Computed values

[r²SCAN+U and HSE06] VO2 (P1, No. 1): ε(0) = 34; vs experiment: VO2 (monoclinic, P21/c): static permittivity = 30 (low-temperature insulating phase, approximate)
[DFT (r2SCAN)] Co4MnSe8 (F-43m, No. 216): one-dimensional r.m.s. amplitude of vibration of cobalt atoms at 0 K = 0.041 Å, one-dimensional r.m.s. amplitude of vibration of manganese atoms at 0 K = 0.043 Å, one-dimensional r.m.s. amplitude of vibration of selenium atoms at 0 K = 0.040 Å
[DFT (r2SCAN)] A15 V3Ga (Pm-3n): average on-site force constant of V = 130 N/m, average on-site force constant of Ga = 160 N/m
[hybrid DFT (HSE06)] SrTaAsO6 (P312, No. 149): high-frequency dielectric constant ε∞ = 3.44, refractive index = 1.85, optical birefringence = 0.246, below-gap reflectance = 0.090, optical polarizability = 13.0 Å³ per formula unit
[r²SCAN+rVV10] ordered Hg0.5Cd0.5S (R3m, No. 160): average on-site force constant of Hg = 70 N/m, average on-site force constant of Cd = 97 N/m, average on-site force constant of S = 120 N/m
[HSE06+SOC] K3BaCu7S6 (C2/m, No. 12), electrons in the conduction band: max. power factor/τ (T = 300 K) = 7.2 ×10¹⁰ W/(m K² s), max. power factor/τ (T = 600 K) = 14 ×10¹⁰ W/(m K² s), max. power factor/τ (T = 900 K) = 20 ×10¹⁰ W/(m K² s)
[r²SCAN+U and HSE06] MnGe(SO4)3 (R3c, No. 161) (remark: signs depend on the cell's orientation): piezoelectric coefficient d15 = -3.9 pC/N, piezoelectric coefficient d22 = 2.7 pC/N, piezoelectric coefficient d31 = -2.1 pC/N, piezoelectric coefficient d33 = 3.0 pC/N
[r²SCAN+SOC] Bi3SbO7 (P-1, No. 2), p-type carriers: Seebeck coefficient (1e+18 cm⁻³ doping, 900 K) = 779 μV K⁻¹, Seebeck coefficient (1e+19 cm⁻³ doping, 900 K) = 581 μV K⁻¹, Seebeck coefficient (1e+20 cm⁻³ doping, 900 K) = 382 μV K⁻¹, Seebeck coefficient (1e+21 cm⁻³ doping, 900 K) = 184 μV K⁻¹
[r²SCAN+rVV10] KLaTe2 (R-3m, No. 166): calculated minimum direct band gap = 2.43 eV, calculated energy gap including spin-orbit interaction = 1.66 eV
[r²SCAN+SOC] Rb2LiDyBr6 (Fm-3m), electrons: Seebeck coefficient (1e+18 cm⁻³ doping, 300 K) = -614 μV K⁻¹, Seebeck coefficient (1e+19 cm⁻³ doping, 300 K) = -417 μV K⁻¹, Seebeck coefficient (1e+20 cm⁻³ doping, 300 K) = -231 μV K⁻¹, Seebeck coefficient (1e+21 cm⁻³ doping, 300 K) = -98 μV K⁻¹
[r²SCAN+rVV10 and r²SCAN] BaGa4Se7 (Pc) (remark: signs depend on the cell's orientation): piezoelectric coefficient d31 = 0.4 pC/N, piezoelectric coefficient d32 = -3.5 pC/N, piezoelectric coefficient d33 = 4.3 pC/N, piezoelectric coefficient d35 = 14.2 pC/N
[r²SCAN+rVV10] Cu2BeSiTe4 (I-42m, No. 121), at T = 300 K: lattice thermal conductivity = 15 W/m-K, isotopically pure lattice thermal conductivity = 15 W/m-K, κL at 100 nm grain size = 6.1 W/m-K, lattice thermal diffusivity = 9.6 mm²/s, isochoric heat capacity Cv = 1.54 MJ/(m³ K), heat-capacity-weighted mean anharmonic linewidth relative to frequency (%) = 0.86
[HSE06+SOC] SbAs3Se6 (P2_1/m, No. 11): undoped electrical conductivity over relaxation time along the best-conducting direction at 600 K = 0.0029 ×10¹⁸ per Ω m s, undoped electrical conductivity over relaxation time along the best-conducting direction at 900 K = 0.091 ×10¹⁸ per Ω m s, second-highest principal conductivity over scattering time at 600 K without doping = 0.00087 ×10¹⁸ per Ω m s, second-highest principal conductivity over scattering time at 900 K without doping = 0.023 ×10¹⁸ per Ω m s, undoped electrical conductivity over relaxation time along the third principal axis at 600 K = 0.00026 ×10¹⁸ per Ω m s, undoped electrical conductivity over relaxation time along the third principal axis at 900 K = 0.0078 ×10¹⁸ per Ω m s
[r²SCAN+SOC] Th2Re2Si2C (C2/m, No. 12) (remark: The undoped crystal's own electrons and holes change the coefficient by 10 μV/K or more up to 10²¹ per cm³ at 300 K, up to 10²¹ at 600 K and up to 10²¹ at 900 K, and the second set's often at heavier doping and lower temperature too. Those values, of which some even have their sign reversed, hang on the overlap, and on giving electrons and holes the same relaxation time. r2SCAN can close a real gap. HSE06 gives these bands no gap): Seebeck coefficient S of the undoped material at 300 K = -9 μV K⁻¹, Seebeck coefficient S of the undoped material at 600 K = -9 μV K⁻¹, Seebeck coefficient S of the undoped material at 900 K = -7 μV K⁻¹
[r²SCAN+rVV10 and r²SCAN] YI3 (R-3, No. 148): strongest IR peak position = 148 1/cm, intensity of the strongest IR band = 381 km/mol, sum of infrared (IR) band intensities = 505 km/mol, frequency of the highest polar LO mode = 209 1/cm
[r²SCAN+SOC] β-RuP4 (P-1, No. 2), electrons in the conduction band (remark: The undoped crystal's own electrons and holes change the coefficient by 10 μV/K or more up to 10¹⁸ per cm³ at 900 K, and the second set's often at heavier doping and lower temperature too. Those values hang on the gap, and on giving electrons and holes the same relaxation time. r2SCAN usually makes a gap too narrow. HSE06 gives these bands a gap of 1.92 eV): Seebeck coefficient (1e+18 cm⁻³ doping, 900 K) = -703 μV K⁻¹, Seebeck coefficient (1e+19 cm⁻³ doping, 900 K) = -517 μV K⁻¹, Seebeck coefficient (1e+20 cm⁻³ doping, 900 K) = -324 μV K⁻¹, Seebeck coefficient (1e+21 cm⁻³ doping, 900 K) = -154 μV K⁻¹
[DFT (r2SCAN)] Ca3Zn (Cmcm): magnetic moment per atom = 0.1 μB per atom
[r²SCAN+rVV10] CdZnSe2 (I-42d): highest lattice vibrational frequency = 240 1/cm, maximum longitudinal phonon frequency at the Gamma point = 240 1/cm, average phonon frequency = 140 1/cm, Debye characteristic temperature from the first moment of the phonon spectrum = 268 K, widest gap in the phonon density of states = 0 1/cm, phonon zero-point energy EZP = 26.0 meV atom⁻¹
[DFT (r2SCAN)] orthorhombic AgGaS2: linear strain along a (%) per 1% increase in volume = 0.40, per cent change in b-axis length for a unit-cell volume change of 1 per cent = 0.34, % change in c per 1% change in cell volume = 0.26
[r²SCAN+rVV10] Ag2ZnSnTe2S2 (Fmm2, No. 42): average Ag vibrational frequency ωav = 75 1/cm, average Zn vibrational frequency ωav = 131 1/cm, average Sn vibrational frequency ωav = 131 1/cm, average Te vibrational frequency ωav = 109 1/cm, average S vibrational frequency ωav = 241 1/cm
[hybrid DFT (HSE06)] Tl2CrO4 (C2/m, No. 12): high-frequency dielectric constant ε∞ = 4.35, refractive index = 2.09, optical birefringence = 0.115, below-gap reflectance = 0.124, optical polarizability = 15.7 Å³ per formula unit
[DFT (r2SCAN)] tetragonal LiNH2 (remark: signs depend on the cell's orientation): piezoelectric coefficient d14 = 7.5 pC/N, piezoelectric coefficient d15 = -7.9 pC/N, piezoelectric coefficient d31 = 0.2 pC/N, piezoelectric coefficient d36 = -8.9 pC/N
[DFT (r2SCAN)] CuInHfS4 (Imma, No. 74): phonon free energy at 50 K = 35 meV atom⁻¹, phonon free energy at 100 K = 31 meV atom⁻¹, phonon free energy at 200 K = 13 meV atom⁻¹, phonon free energy at 298 K = -16 meV atom⁻¹, phonon free energy at 600 K = -145 meV atom⁻¹, phonon free energy at 1000 K = -376 meV atom⁻¹
[DFT (r2SCAN)] CaCu3Sn4O12 (Im-3, No. 204): gravimetric heat capacity at constant volume (298 K) = 0.429 kJ/(kg K)
[DFT (r2SCAN)] Nb2Co2AlBi (I-42d, No. 122): average on-site force constant of Nb = 212 N/m, average on-site force constant of Co = 194 N/m, average on-site force constant of Al = 152 N/m, average on-site force constant of Bi = 221 N/m
[r²SCAN+SOC] Pd(SO4)2 (C2/m, No. 12) (remark: The undoped crystal's own electrons and holes change the coefficient by 10 μV/K or more up to 10¹⁸ per cm³ at 900 K, and the second set's often at heavier doping and lower temperature too. Those values hang on the gap, and on giving electrons and holes the same relaxation time. r2SCAN usually makes a gap too narrow. HSE06 gives these bands a gap of 2.83 eV; The holes are so heavy that they may hop rather than move in bands, which the calculation assumes): undoped electrical conductivity over relaxation time along the best-conducting direction at 900 K = 0.0013 ×10¹⁸ per Ω m s, second-highest principal conductivity over scattering time at 900 K without doping = 0.00020 ×10¹⁸ per Ω m s, undoped electrical conductivity over relaxation time along the third principal axis at 900 K = 8.2e-05 ×10¹⁸ per Ω m s
[r²SCAN+U and PBEsol+U] CoSnO3 (R3c, No. 161) (remark: signs depend on the cell's orientation): piezoelectric coefficient d15 = 1.2 pC/N, piezoelectric coefficient d22 = 0.4 pC/N, piezoelectric coefficient d31 = -0.3 pC/N, piezoelectric coefficient d33 = -1.4 pC/N
[DFT (r2SCAN)] LaCo2As2 (I4/mmm, No. 139): magnetic moment per atom = 0.4 μB per atom; vs experiment: saturation moment per atom = 0.2 μB (single crystal, 2 K, magnetization against field)
[DFT (r2SCAN)] Sr4HfO6 (R-3c, No. 167), at T = 300 K: wavenumber below which modes carry 50% of the heat in a polycrystal with 100 nm grains = 68 1/cm, wavenumber below which modes carry 90% of the heat in a polycrystal with 100 nm grains = 242 1/cm
[r²SCAN+U and HSE06] TbFe3(BO3)4 (R32): frequency of the highest polar LO mode = 1427 1/cm
[r²SCAN+SOC] AuTe2I (Pmma), holes (remark: The undoped crystal's own electrons and holes change the coefficient by 10 μV/K or more up to 10²⁰ per cm³ at 300 K, up to 10²⁰ at 600 K and up to 10²⁰ at 900 K, and the second set's often at heavier doping and lower temperature too. Those values hang on the overlap, and on giving electrons and holes the same relaxation time. r2SCAN can close a real gap. HSE06 gives these bands no gap): Seebeck coefficient (1e+18 cm⁻³ doping, 600 K) = 6 μV K⁻¹, Seebeck coefficient (1e+19 cm⁻³ doping, 600 K) = 7 μV K⁻¹, Seebeck coefficient (1e+20 cm⁻³ doping, 600 K) = 16 μV K⁻¹, Seebeck coefficient (1e+21 cm⁻³ doping, 600 K) = 42 μV K⁻¹
[DFT (r2SCAN)] YRu4Sn6 (I-42m, No. 121): phonon free energy at 50 K = 26 meV atom⁻¹, phonon free energy at 100 K = 22 meV atom⁻¹, phonon free energy at 200 K = 0.0 meV atom⁻¹, phonon free energy at 298 K = -33 meV atom⁻¹, phonon free energy at 600 K = -179 meV atom⁻¹, phonon free energy at 1000 K = -431 meV atom⁻¹